Within MACE-MPA-0 (machine-learned potential), tellurium [Pm-3m] is found to have an isotropic aggregate VP of 2.919 km s⁻¹, a vt (polycrystal) of 1.246 km s⁻¹ and a θD from elastic constants of 131.3 K. When Te (P3121) is measured, the longitudinal speed of sound is 2610 m/s and the Debye temperature is 152 K (calorimetric, low-temperature limit). When Te (P3221) is measured, the transverse speed of sound is 1.41 km/s (polycrystal, 98% dense, ultrasonic pulse-echo). Within DFT (PBEsol), B2 MgSc (+1% uniaxial deformation along [110]) is found to have a near-Fermi-level density of states (DOS, window half-width ≈ 0.2 eV) of 1.241 states/eV per atom, an average electron speed at the Fermi level of 3.016 10⁵ m/s, an energy relative to the unstrained structure of 0.424 meV/atom and a stress along the uniaxial loading direction (positive for tension) of 0.654 GPa. ZrRu2Nb2N5 [Imm2] (at a pressure of 5 GPa) was studied in DFT (PBE), where its mean atomic volume equals 10 Å³/atom. aluminium sulphide [R-3c] was studied in HSE06@PBE, where its calculated lowest direct bandgap equals 3.658 eV. In experiments on Al2S3 (α, P61), the band gap is 4.1 eV (300 K). A two-dimensional structure of CeLaTe6 (under an in-plane biaxial strain of -1%) was studied in DFT (PBEsol) (remark: doubtful), where its longest La bond length in the first coordination shell equals 3.358 Å. Within PET-OMat-S (machine-learned potential), Ba2CoZnS4 [P4/mmm] (remark: without LO-TO splitting) is found to have a highest optical phonon frequency at Γ of 454 cm^-1. Within r2SCAN meta-GGA, Pb8C7Ge [P3m1] is found to have a near-Fermi-level density of states (DOS, window half-width ≈ 0.4 eV) of 0.157 states/eV per atom. GeBi2SeTe3 [Imm2] was studied in r²SCAN+rVV10 (remark: doubtful: it includes the strain energy of another functional's geometry), where its heat of formation equals -0.1 eV atom⁻¹.